TaCCl (Pmmn), no spin
functional: r2SCAN+rVV10
enthalpy of formation: -0.79 eV/atom

rhombohedral Ni<sub>3</sub>Bi<sub>2</sub>Se<sub>2</sub> (No. 167)
functional: r2SCAN
V/N: 19.3 Å³/atom
experiment: Ni3Bi2Se2 (C2/m): volume = 19.37 Å³/atom (diffraction)

NdTe2Se (Cmcm)
functional: optB86b-vdW
V/N: 28.9 Å³/atom
experiment: volume = 28.31 Å³/atom (diffraction)

Cs2PtP2 (Cmcm)
functional: r2SCAN
V/N: 32.3 Å³/atom

orthorhombic CaAuZn (No. 62)
functional: r2SCAN
total magnetic moment per atom: 0.00 μ_B/atom

tetragonal KLaF<sub>4</sub> (No. 141)
functional: r2SCANh
computed E<sub>g</sub> (direct): 8.81 eV
volumetric mass density: 4.15 g/cc
ΔE vs. competing phases: 22 meV atom⁻¹

tetragonal CsTlAgF<sub>6</sub> (No. 119)
functional: r2SCAN
computed E<sub>g</sub> (direct): 1.02 eV

M-type LuTaO4 (C2/c)
functional: r2SCAN
volumetric mass density: 9.82 g/cc
ΔE vs. competing phases: -60 meV atom⁻¹
cohesive energy per atom: 7.46 eV/atom
experiment: LuTaO4 (phase not stated): density = 9.75 g/cm³

Lu2I3Cl3 (R32)
functional: r2SCAN+rVV10
volumetric mass density: 3.83 g/cc
ΔE vs. competing phases: 51 meV atom⁻¹
cohesive energy per atom: 4.21 eV/atom

orthorhombic USi (No. 63)
functional: r2SCAN
V/N: 19.8 Å³/atom

TaON (I41md)
functional: r2SCAN+rVV10
enthalpy of formation: -2.14 eV/atom

MgHf2Hg3 (P4/mmm)
functional: r2SCAN
shear modulus of elasticity: 35 GPa
Young modulus: 94 GPa